Computed values

LDA run on InS (Pnnm, #58), +1.6% biaxial strain in the (001) plane (remark: doubtful: the result may owe much to the strain of another method's geometry) finished: calculated band gap = 1.31 eV; vs expt.: unstrained InS (orthorhombic, Pnnm): band gap = 1.9 eV
HSE06 run on Cu2Al3 (P-3m1, #164), +2.4% shear strain between [11-20] and [0001] finished: calculated band gap = 0.00 eV
DD-PBE0 run on K2PdBr4 (I4/mmm, #139) finished: calculated band gap = 4.31 eV; vs expt.: K2PdBr4 (P4/mmm): optical gap = 1.82 eV (single crystal, 8 K, optical absorption)
QSGW run on Al2SiS (I-42d, #122) finished: calculated band gap = 1.98 eV
AM05 run on ordered Mo0.4W0.6C (Amm2, #38), on the lattice of Ta2W3C5 finished: calculated band gap = 0.00 eV
HSE06+D3(BJ) run on α-TiBr3 finished: calculated band gap = 2.33 eV
HSE06 run on RbKHgP (P63mc, #186), on the lattice of RbKNaP finished: calculated band gap = 0.00 eV
PBEsol run on CaCuIn2 (Cmcm, #63), at 1 GPa finished: calculated band gap = 0.00 eV
mBJ run on ordered Sc0.25Ga0.25Al0.5N (P4mm, #99), at 2 GPa finished: calculated band gap = 1.69 eV
HSE06 run on ordered Mg0.5Zn0.5Se (Pna21, #33) finished: calculated band gap = 3.03 eV
r2SCAN run on SrTa2O6 (C2/m, #12) finished: calculated band gap = 4.70 eV; vs expt.: SrTa2O6 (Pnma): band gap = 4.4 eV (powder, diffuse-reflection absorption spectroscopy)
LDA run on Ti2MoSn (P4/mmm, #123) finished: calculated band gap = 0.00 eV
HSE06 run on CoMoN2 (P63mc) finished: calculated band gap = 0.00 eV
LDA run on CsRbLi2Zn2S4 (C2) finished: calculated band gap = 2.77 eV
OFR2 run on TaV3CN (Imm2, #44) finished: calculated band gap = 0.00 eV
PBE0-1/3 run on Cd4Hg2STe5 (P3m1) finished: calculated band gap = 1.48 eV